Computed values

Nb3Sb (Pm-3n), at 8 GPa | DFT-PBEsol | polycrystalline P-wave velocity 6.107 km s⁻¹ | polycrystalline shear wave velocity 3.269 km s⁻¹ | Debye temperature derived from elastic moduli 420.8 K; vs expt.: Nb3Sb (Pm-3n) at ambient pressure: Debye temperature 345 K (by calorimetry)
TiTaP (Pmmn) | DFT-PBEsol | polycrystalline P-wave velocity 5.643 km s⁻¹ | polycrystalline shear wave velocity 3.008 km s⁻¹ | Debye temperature derived from elastic moduli 402.5 K
InAl3AsSb3 (Amm2) | DFT-PBEsol | polycrystalline P-wave velocity 4.481 km s⁻¹ | polycrystalline shear wave velocity 2.480 km s⁻¹ | Debye temperature derived from elastic moduli 267.9 K
GaPV2O8 (C2/m) | DFT-PBEsol | polycrystalline P-wave velocity 5.835 km s⁻¹ | polycrystalline shear wave velocity 2.849 km s⁻¹ | Debye temperature derived from elastic moduli 429.8 K
ZrTaB4 (Immm) | DFT-PBEsol | polycrystalline P-wave velocity 8.060 km s⁻¹ | polycrystalline shear wave velocity 5.055 km s⁻¹ | Debye temperature derived from elastic moduli 782.7 K
half-Heusler HfIrBi (F-43m) | DFT-r2SCAN | polycrystalline P-wave velocity 4.009 km s⁻¹ | polycrystalline shear wave velocity 2.054 km s⁻¹ | Debye temperature derived from elastic moduli 244.6 K
Cu4TiTe3S (Cm) | DFT-PBEsol | polycrystalline P-wave velocity 4.196 km s⁻¹ | polycrystalline shear wave velocity 2.241 km s⁻¹ | Debye temperature derived from elastic moduli 269.3 K
Sc7Ti (No. 187) | DFT-PBEsol | polycrystalline P-wave velocity 5.755 km s⁻¹ | polycrystalline shear wave velocity 3.286 km s⁻¹ | Debye temperature derived from elastic moduli 384.8 K
Ti3MoCo2 (No. 42) | DFT-PBEsol | polycrystalline P-wave velocity 5.781 km s⁻¹ | polycrystalline shear wave velocity 2.319 km s⁻¹ | Debye temperature derived from elastic moduli 325.4 K
Ti2MoRu (No. 225) | PET-OMat-S (machine-learned potential) | polycrystalline P-wave velocity 5.729 km s⁻¹ | polycrystalline shear wave velocity 2.670 km s⁻¹ | Debye temperature derived from elastic moduli 361.4 K
PtZnIn (No. 216) | PET-OMAD-S (machine-learned potential) | polycrystalline P-wave velocity 3.436 km s⁻¹ | polycrystalline shear wave velocity 1.294 km s⁻¹ | Debye temperature derived from elastic moduli 162.7 K
In4Co4BiSb3 (No. 215) | MACE-MPA-0 (machine-learned potential) | polycrystalline P-wave velocity 3.701 km s⁻¹ | polycrystalline shear wave velocity 2.017 km s⁻¹ | Debye temperature derived from elastic moduli 245.8 K
Ba2InGa3 (No. 8) | DFT-PBEsol | polycrystalline P-wave velocity 3.486 km s⁻¹ | polycrystalline shear wave velocity 2.140 km s⁻¹ | Debye temperature derived from elastic moduli 236.1 K
TiNbCu3Al (No. 38) | DFT-PBEsol | polycrystalline P-wave velocity 5.384 km s⁻¹ | polycrystalline shear wave velocity 2.327 km s⁻¹ | Debye temperature derived from elastic moduli 325.8 K
Mg3Ca (No. 225) | DFT-r2SCAN | polycrystalline P-wave velocity 5.655 km s⁻¹ | polycrystalline shear wave velocity 3.250 km s⁻¹ | Debye temperature derived from elastic moduli 363.3 K
Ta3NbW2Mo2 (I4mm) | DFT-PBEsol | polycrystalline P-wave velocity 4.964 km s⁻¹ | polycrystalline shear wave velocity 2.445 km s⁻¹ | Debye temperature derived from elastic moduli 321.7 K
TiCuAl (No. 74) | DFT-PBEsol | polycrystalline P-wave velocity 6.768 km s⁻¹ | polycrystalline shear wave velocity 3.950 km s⁻¹ | Debye temperature derived from elastic moduli 538.6 K
Rb3KBr4F4 (No. 38) | DFT-PBEsol | polycrystalline P-wave velocity 2.960 km s⁻¹ | polycrystalline shear wave velocity 1.480 km s⁻¹ | Debye temperature derived from elastic moduli 167.7 K
WSi (No. 198) | PET-OMAD-S (machine-learned potential) | polycrystalline P-wave velocity 5.650 km s⁻¹ | polycrystalline shear wave velocity 3.125 km s⁻¹ | Debye temperature derived from elastic moduli 427.5 K
HfRuIrAl (No. 216) | DFT-PBEsol | polycrystalline P-wave velocity 5.356 km s⁻¹ | polycrystalline shear wave velocity 2.987 km s⁻¹ | Debye temperature derived from elastic moduli 400.6 K
Cd3InGa2P3Se3 (No. 8) | DFT-PBEsol | polycrystalline P-wave velocity 4.385 km s⁻¹ | polycrystalline shear wave velocity 2.304 km s⁻¹ | Debye temperature derived from elastic moduli 263.8 K
Hf2TiZr6Ag3 (Cmmm) | DFT-PBEsol | polycrystalline P-wave velocity 4.473 km s⁻¹ | polycrystalline shear wave velocity 2.317 km s⁻¹ | Debye temperature derived from elastic moduli 283.5 K
K3BiTe4 (I-43m) | PET-OMat-S (machine-learned potential) | polycrystalline P-wave velocity 1.993 km s⁻¹ | polycrystalline shear wave velocity 1.012 km s⁻¹ | Debye temperature derived from elastic moduli 99.26 K
Cs3KAu4 (No. 221) | PET-MAD-S 1.6 (machine-learned potential) | polycrystalline P-wave velocity 1.855 km s⁻¹ | polycrystalline shear wave velocity 1.065 km s⁻¹ | Debye temperature derived from elastic moduli 99.69 K